First-principles data

InAl₃Sb₄ [I4/mmm, no. 139]
functional: GGA-PBEsol
calculated band gap: 0.00 eV

Pt₂AgB [P3̄m1, no. 164]
functional: DFT-LDA
density of electronic states g(E) within roughly 0.2 eV on either side of the Fermi level: 0.247 states/eV per atom
⟨vF⟩: 7.247 10⁵ m/s

SrCa₂O₃ [P3̄m1, no. 164]
functional: rigid-ion Morse (force field)
remark: without LO-TO splitting
highest Γ-point phonon frequency: 542 cm⁻¹

Ga₂AlPAs₂ [Cm, no. 8]
functional: r²SCAN
calculated Eg (direct): 1.811 eV

Bi₂STeI₂ [P3m1, no. 156]
functional: optPBE-vdW
c13: 8.64 GPa
c33: 19.98 GPa
c44: 5.78 GPa
polycrystalline Poisson's ratio ν (Hill average): 0.282

LaLuSi₂O₇ [C2, no. 5]
functional: GGA-PBEsol
remark: without LO-TO splitting
highest Γ-point phonon frequency: 972 cm⁻¹

Ti5WIn2 [I4/mmm]
functional: vdW-DF3-opt1
volume per atom: 17.3 Å³ per atom

Ba2HfPtO6 [Fm-3m]
functional: r²SCAN
density: 9.027 g cm⁻³
nearest-neighbor distance averaged over all atoms: 2.206 Å
unit-cell parameter a: 8.181 Å
⟨dNN⟩ (Hf site, 6-fold coordination): 2.060 Å

LaPtGe₃ [I4mm, no. 107], uniaxial ε_[001] = +3%, ε⊥ = 0
functional: MACE-MPA-0 (machine-learned potential)
remark: without LO-TO splitting
highest Γ-point phonon frequency: 199 cm⁻¹

Nb₅Cr [Cmmm, no. 65], -3.6% equibiaxial strain in (010), other strain components zero
functional: r²SCAN
remark: without LO-TO splitting
highest Γ-point phonon frequency: 273 cm⁻¹

Sr4ZnCuO6 [C2/m]
functional: AM05
largest atomic spin magnetic moment: 0.438 μ_B

FrYO₂ [P6₃/mmc, no. 194]
functional: HSE
remark: without LO-TO splitting
highest Γ-point phonon frequency: 496 cm⁻¹

Au₂InAl₃ [P4̄m2, no. 115]
functional: DFT-LDA
volume per atom: 19.1 Å³ per atom

GaAl₂BP₄ [P3m1, no. 156]
functional: r2SCAN-L
formation energy from the elements: -0.41 eV per atom

AgS₂ [Pa3̄, no. 205]
functional: HSE
calculated band gap: 0.00 eV

Y₃AlSb₄ [R3m, no. 160]
functional: HSE
calculated band gap: 1.49 eV

K₂AgSbO₄ [I4̄, no. 82]
functional: r²SCAN
remark: without LO-TO splitting
highest Γ-point phonon frequency: 699 cm⁻¹

MnSn [P2₁3, no. 198]
functional: DFT-LDA
density of electronic states g(E) within roughly 0.2 eV on either side of the Fermi level: 0.960 states/eV per atom
spin polarization around the Fermi energy: -45.69 %
largest atomic spin magnetic moment: 3.585 μ_B

NaAgBr₆ [R3̄, no. 148]
functional: M11-L
density of electronic states g(E) within roughly 0.2 eV on either side of the Fermi level: 1.016 states/eV per atom

BaCaZnMg [F4̄3m, no. 216]
functional: GGA-PBEsol
remark: doubtful
e-ph coupling constant: 0.504

wurtzite ZnTe [P6₃mc, no. 186], +2.4% equibiaxial strain in (101̄0), other strain components zero
functional: rev-vdW-DF2
calculated band gap: 0.65 eV
experiment: ZnTe (P63mc): band gap = 2.3 eV (nanostructure, micro-photoluminescence of single nanowires at room temperature)

Lu₄Si₃GeO₁₄ [Pm, no. 6]
functional: MACE-MPA-0 (machine-learned potential)
formation energy from the elements: -3.26 eV per atom

CaAuAs [P6₃mc, no. 186]
functional: GGA-PBEsol
c44: 28.87 GPa
polycrystalline Poisson's ratio ν (Hill average): 0.280
aggregate compressional wave velocity VP: 3.680 km/s
vt (polycrystal): 2.035 km/s
elastic Debye temperature θD: 242.2 K

V [Im3̄m, no. 229]
functional: HSE
density of electronic states g(E) within roughly 0.2 eV on either side of the Fermi level: 1.295 states/eV per atom
⟨vF⟩: 5.305 10⁵ m/s

RhAg₄ [I4/m, no. 87]
functional: PBEsol+DMFT
largest local d moment surviving at long times in the paramagnet: 0.174 μ_B
maximum short-time (τ = 0) d-shell moment: 1.137 μ_B
m*/m_band: 1.257

Ni₂CuZn₄ [I4/mmm, no. 139]
functional: r²SCAN
ρab (phonon-limited, 300 K): 8.468 μΩ cm
phonon-limited resistivity along the c axis at 300 K: 16.72 μΩ cm
e-ph coupling constant: 0.287
mean free path le of conduction electrons at 300 K: 11.50 nm

Ba₂ScAuO₆ [Fm3̄m, no. 225]
functional: PET-MAD-S 1.6+D3(BJ) (machine-learned potential)
lowest zone-centre optic mode frequency (negative when imaginary): 97.08 cm⁻¹
isotropic average of the lattice thermal conductivity tensor at 300 K: 5.559 W/(m·K)
direction-averaged lattice contribution to the thermal conductivity at 300 K with every element isotopically pure: 5.579 W/(m·K)

AlB2-type VB₂ [P6/mmm, no. 191], +3% uniaxial strain parallel to [0001]
functional: rSCAN
density of electronic states g(E) within roughly 0.2 eV on either side of the Fermi level: 0.428 states/eV per atom
⟨vF⟩: 4.816 10⁵ m/s

Ag₄Cl₃Br [I4̄2m, no. 121]
functional: GFN1-xTB (tight binding)
K0: 40 GPa

SrPdTe [P6̄m2, no. 187]
functional: rev-vdW-DF2
c13: 22.98 GPa
c33: 76.83 GPa
c44: 20.16 GPa
polycrystalline Poisson's ratio ν (Hill average): 0.328
aggregate compressional wave velocity VP: 3.620 km/s
vt (polycrystal): 1.832 km/s

YAl₂CNO [R3̄m, no. 166]
functional: GGA-PBEsol
remark: doubtful: the gap is so narrow that the bands may be inverted
average electron effective mass: 0.35 mₑ

La3Si2N3O4 [I-4m2]
functional: GGA-PBEsol
remark: without LO-TO splitting
highest Γ-point phonon frequency: 954 cm⁻¹